Compound & Space group & System & Functional & Remark & Result & observed \\
\hline
CsCu2P & I41/amd & at 1 GPa & DFT-PBEsol & doubtful & directional harmonic mean hole mass ⟨1/mh*⟩⁻¹ 0.754 m_e & - \\
Hf4SnS9Se & P3m1 & at 8 GPa & HSE06+D3 & - & theoretical electronic band gap 0.88 eV & - \\
rhombohedral Ti₂S₃ & R3̄ & under uniaxial strain of +1.5% in the [112̄0] direction & DFT (r2SCAN) & - & average strain perpendicular to the loading direction -0.307 % & - \\
monoclinic HfO₂ & P2₁/c & applied [010]–[001] shear of +4.5% & LMBJ & doubtful & directional harmonic mean hole mass ⟨1/mh*⟩⁻¹ 2.696 m_e & - \\
tetragonal Ru₂N & I4₁/amd & - & DFT (r2SCAN) & - & cell volume per atom 11.3 Å³ per atom & - \\
LaFe2Ga & P63/mmc & - & DFT-PBEsol & - & Voigt–Reuss–Hill shear modulus 35.64 GPa; aggregate Young's modulus Y (VRH) 95.37 GPa; C11 189.3 GPa; C12 69.36 GPa; C13 69.99 GPa; C33 113.0 GPa & - \\
tetragonal Mo₁₃W₂Ta & P4/mmm & - & PET-MAD-S 1.6 (machine-learned potential) & - & C44 96.05 GPa; Poisson's ratio (Voigt–Reuss–Hill average) 0.272; longitudinal sound speed in the polycrystalline material 5.192 km/s; isotropic aggregate VS 2.907 km/s; elastic-constant Debye temperature TD 382.8 K & - \\
tetragonal In₂Mg & I4/mmm & - & hybrid DFT (HSE06) & doubtful: the k-mesh, or the interpolation on it, may be too coarse & Voigt–Reuss–Hill shear modulus 8.27 GPa; aggregate Young's modulus Y (VRH) 23.24 GPa; C11 72.59 GPa; C12 19.05 GPa; C13 29.18 GPa; C33 64.51 GPa & - \\
MnZn3Te4 & R3m & spins parallel & TPSSh & - & largest single-site spin moment (m_max) 4.331 μ_B & - \\
orthorhombic CrCu₂SiSe₄ & Pmn2₁ & (100) biaxial strain, ε = +1.2% & hybrid DFT (HSE06) & - & largest single-site spin moment (m_max) 3.697 μ_B & - \\
In2B2As3Sb & Fmm2 & at 1 GPa & DFT (r2SCAN) & - & cell parameter a 7.596 angstrom; b lattice parameter 7.686 angstrom; unit-cell parameter c 11.72 angstrom; mass per unit volume 5.803 g/cc; mean nearest-neighbor separation 2.293 angstrom; shortest bond length from B to its first coordination sphere 2.135 angstrom & - \\
tetragonal FeSc₂Mg & P4/mmm & (001) biaxial strain, ε = -2% & DFT-PBEsol & without LO-TO splitting & ω_max(Γ) 279 cm-1 & - \\
tetragonal Pt₇MnSi₂ & I4/mmm & under uniaxial strain of -3% in the [001] direction & DFT (r2SCAN) & - & electronic density of states near the Fermi level (within about 0.2 eV) 0.389 states/eV per atom; spin polarization near EF -2.76 %; largest single-site spin moment (m_max) 4.085 μ_B & - \\
cubic TaSn₂ScO₆ & Fm3̄m & - & TPSS & - & enthalpy of formation -2.31 eV per atom & - \\
FeIr3 & Pm-3m & - & DFT (r2SCAN) & - & C12 245.9 GPa; C44 211.5 GPa; largest single-site spin moment (m_max) 3.243 μ_B; Poisson's ratio (Voigt–Reuss–Hill average) 0.286; longitudinal sound speed in the polycrystalline material 5.245 km/s; isotropic aggregate VS 2.873 km/s & - \\
triclinic C₄H₂₄Cl₂N₈NiO₈Se₄ & P1̄ & lattice fixed to that of C₄H₂₄Cl₂N₈NiO₈S₄ & hybrid DFT (HSE06) & - & me* 0.99 m_e & - \\
rhombohedral ordered In₀.₆Al₀.₄P & R3m & - & LDA (VWN) & - & directional harmonic mean hole mass ⟨1/mh*⟩⁻¹ 0.213 m_e & - \\
orthorhombic Au₂V & Cmcm & (001) biaxial strain, ε = -1.5% & PBEsol+DMFT & - & maximum dynamically screened moment of a d shell in the paramagnetic state 2.140 μ_B; largest equal-time local magnetic moment of any d shell 2.690 μ_B & - \\
monoclinic OsKOCl₄ & C2/m & - & MVS & doubtful: the k-mesh, or the interpolation on it, may be too coarse & largest single-site spin moment (m_max) 0.641 μ_B & - \\
tetragonal FeCa₂O₃Cl & P4/nmm & - & SCAN & - & electronic density of states near the Fermi level (within about 0.4 eV) 0.146 states/eV per atom; spin polarization near EF -57.06 %; largest single-site spin moment (m_max) 3.951 μ_B & ordered moment 3.89 μB (for Fe, at 4 K, by neutron diffraction, on a powder) \\
monoclinic Mg₂Sr₃Sb₄ & C2/m & - & MACE-MPA-0 (machine-learned potential) & without LO-TO splitting & ω_max(Γ) 226 cm-1 & - \\
MoS2 & P-6m2 & at 2 GPa & evGW0@PBEsol & - & lowest photon energy hν with α ≥ 10 μm⁻¹ 2.445 eV; optical reflectivity at a wavelength of 589 nm 36.21 %; refractive index n (λ = 589 nm) 4.022; absorption index k at 589 nm 0.006; refractive index n (λ = 193 nm) 2.475; absorption index k at 193 nm 2.754 & MoS2 (molybdenite, P63/mmc) at ambient pressure: refractive index 4.7 (at 589.3 nm) \\
tetragonal Pd₆CrHf & P4/mmm & - & r2SCAN-L & - & cell volume per atom 15.6 Å³ per atom & - \\
MnNiV2O7 & C2 & - & hybrid DFT (HSE06) & not the ground state; doubtful: it relaxed to a cell whose proportions differ from the given one's by over 8% & cell volume per atom 12.4 Å³ per atom & - \\
rhombohedral ordered Cd₀.₄Hg₀.₆Te & R3m & - & vdW-DF & - & theoretical electronic band gap 0.00 eV & - \\
triclinic SnGe₂C₃Si₂ & P1 & (001) biaxial strain, ε = -1.2% & DFT-PBEsol & - & strain energy 3.398 meV per atom; average of the two in-plane principal stresses (tension taken as positive) -3.113 GPa & - \\
hexagonal TaLiSe₂ & P6₃/mmc & lattice fixed to that of LiTaS₂ & DFT-PBEsol & - & mean nearest-neighbor separation 2.477 angstrom; ⟨d⟩ from the Se site to its 6 NNs 2.498 angstrom & - \\
CaPb2Te3 & P-3m1 & - & DFT-PBEsol & - & enthalpy of formation -0.77 eV per atom & - \\
Na5AgAs2S8 & Pm & -1.5% uniaxial strain along [010] & DFT (r2SCAN) & - & largest Na–ligand distance in the first coordination shell 2.799 angstrom & - \\
Ru5Al3 & Cmmm & - & DFT-PBEsol & - & cell parameter a 5.984 angstrom; b lattice parameter 8.431 angstrom; unit-cell parameter c 4.245 angstrom; mass per unit volume 9.091 g/cc; mean nearest-neighbor separation 2.582 angstrom & - \\
tetragonal Mn₂CeBaO₆ & P4/mmm & - & hybrid DFT (HSE06) & doubtful: the cell isn't fully relaxed & cell volume per atom 11.8 Å³ per atom & - \\
monoclinic FeYC₂ & Cc & - & DFT (r2SCAN) & - & electronic density of states near the Fermi level (within about 0.2 eV) 0.481 states/eV per atom & - \\